Crystal & Symmetry & System & observed & Method & Remark & Result \\
\hline
Ba$_2$Sr$_2$SO$_3$ & I4/mmm & - & - & DFT-PBEsol & - & atomic volume 22.1 Å³ per atom \\
Y$_2$Pt$_4$InGa(10$\bar{1}$0) slab & P$\bar{3}$m1 & 7.7 Å film & - & HISS+SOC & - & work function 3.90 eV \\
IrRhAl$_4$(010) slab & C2/m & 7.1 Å film & - & DFT-HSE06 & - & work function 4.49 eV \\
BaPdMnGa & Cm & - & - & DFT-HSE06 & - & average DOS within approximately ±0.4 eV of the Fermi level 0.383 states/eV per atom; DOS spin polarization near E$_F$ 19.02 %; largest local spin magnetic moment μ$_{spin}$ 4.325 μ_B \\
FrRbK2BrCl3 & Pm & - & - & LAK & doubtful: it includes the strain energy of another functional's geometry & formation energy from the elements -2.21 eV per atom \\
r-BN & - & neutral point defect $\mathrm{B_{i}}$, 64-atom cell & undoped BN (3-layer polytype, R3m): optical gap = 5.95 eV (8 K, micro-photoluminescence) & DFT-HSE06 & - & calculated largest energy gap near the Fermi level 1.878 eV; calculated occupied-unoccupied gap 1.878 eV; total magnetic moment per cell 1 μ_B; largest local spin magnetic moment μ$_{spin}$ 0.181 μ_B \\
In$_4$Al$_2$P$_3$As$_3$ & P3m1 & neutral point defect $\mathrm{In_{P}}$ (site 1 of 3), 48-atom cell & - & r2SCAN+rVV10 & doubtful & total magnetic moment per cell 0.139 μ_B; largest local spin magnetic moment μ$_{spin}$ 0.019 μ_B \\
PtAuAg2 & Pmm2 & - & - & DFT-HSE06 & - & calculated E$_g$ 0.00 eV \\
In$_4$Al$_3$P$_7$ & R3m & neutral point defect $\mathrm{P_{Al}}$ (site 2 of 3), 42-atom cell, from the pure elements & - & DFT-PBEsol & - & formation energy E$_f$ 2.67 eV \\
Cu$_2$ZnAl$_2$ & Pmmn & - & - & DFT-PBEsol & without LO-TO splitting & highest-frequency Γ mode without LO–TO splitting 343 cm⁻¹ \\
La$_3$Cu$_4$Al$_2$In$_2$ & Fmm2 & - & - & TM & - & average DOS within approximately ±0.4 eV of the Fermi level 0.471 states/eV per atom \\
Zr3SnO8 & P-43m & Hf substituting for Zr, 1 in 12 & - & DFT-r2SCAN & - & unit cell dimension a 5.126 angstrom; ⟨d$_{NN}$⟩ (dopant site, 8-fold coordination) 2.210 angstrom; lattice volume change on a per-atom basis -0.147 % \\